crystal & symmetry & system & theory & remark & average volume per atom [Å^3/atom] & measured \\
\hline
Mn$_{3}$Pt & Pm$\bar{3}$n & - & TM & doubtful & 12.8 & Mn3Pt (Pm-3m): volume 14.08 Å³/atom (diffraction) \\
Ba$_{2}$CaOP$_{2}$Sr & Cmme & - & DFT (PBEsol) & - & 26.2 & - \\
Cd$_{3}$Se$_{2}$Te$_{2}$Zn & R3m & - & Stillinger-Weber (force field) & - & 29.3 & - \\
O$_{3}$SZn$_{4}$ & I$\bar{4}$2m & +1.6% uniaxial strain along [110] & HSE06 hybrid DFT & - & 13.7 & - \\
CoSiTa & P4$_{2}$/mmc & - & DFT (PBEsol) & - & 14.9 & - \\
IrSb & F$\bar{4}$3m & - & DFT (PBEsol) & - & 25.0 & - \\
perovskite-type Mn4C & - & +3.6% strain applied along the [001] axis & DFT (PBEsol) & doubtful & 10.6 & - \\
Pb$_{3}$Se$_{3}$SnTe & Amm2 & -3% biaxial strain in the (001) plane & SCAN & doubtful: this method may have relaxed the cell to another structure than the given one & 29.1 & - \\
AgInSe$_{2}$ & R$\bar{3}$m & - & r2SCAN meta-GGA & - & 22.6 & AgInSe2 (I-42d): volume 27.27 Å³/atom (diffraction) \\
Al$_{4}$Ga$_{2}$P$_{3}$Sb$_{3}$ & P$\bar{4}$m2 & P-4m2 order with 22% unlike pairs & PET-MAD-S 1.6 (machine-learned potential) & - & 24.6 & - \\
As$_{2}$CrMo & Pmc2$_{1}$ & at 8 GPa & DFT (PBEsol) & - & 14.1 & - \\
CaGa$_{2}$Li$_{2}$Y & P$\bar{3}$m1 & - & HSE12s & - & 22.9 & - \\
Sb$_{2}$Te$_{3}$ & R$\bar{3}$c & - & DFT-LDA & - & 34.2 & Sb2Te3 (R-3m): volume 31.97 Å³/atom (302 K, diffraction) \\
AuRhTaZn & I$\bar{4}$m2 & - & BEEF-vdW & - & 16.0 & - \\
Ba$_{2}$SnTe$_{3}$ & C2/c & at 3 GPa & PET-MAD-S 1.6 (machine-learned potential) & - & 37.2 & - \\
GaRh$_{2}$U$_{2}$ & P4/mbm & - & PET-OMat-S (machine-learned potential) & - & 19.7 & - \\